DFT results

| formula | space group | case | theory | result | observed |
|---|---|---|---|---|---|
| Au1 K1 Na2 O2 | #58 | - | DFT (PBE) | a-axis lattice constant 5.550 Å; b 10.33 Å; lattice parameter c 3.958 Å; crystal density 4.595 g cm⁻³; mean NN distance 2.258 Å; shortest interatomic distance 2.050 Å | a = 5.472, b = 10.256, c = 4 Å (diffraction, on the paper's own axes) |
| WGeSi | I4mm | under -1% of biaxial strain in the (001) plane | DFT (PBE) | a-axis lattice constant 3.254 Å; lattice parameter c 8.120 Å | - |
| Ir1 Ru1 | #166 | - | DFT (PBEsol) | a-axis lattice constant 2.683 Å; lattice parameter c 13.17 Å; crystal density 17.80 g cm⁻³; mean NN distance 2.683 Å; shortest interatomic distance 2.683 Å | - |
| TiVO4 | Cmmm | - | DFT (LDA) | a-axis lattice constant 6.375 Å; b 6.436 Å; lattice parameter c 2.849 Å; crystal density 4.625 g cm⁻³; mean NN distance 1.902 Å; shortest interatomic distance 1.894 Å | - |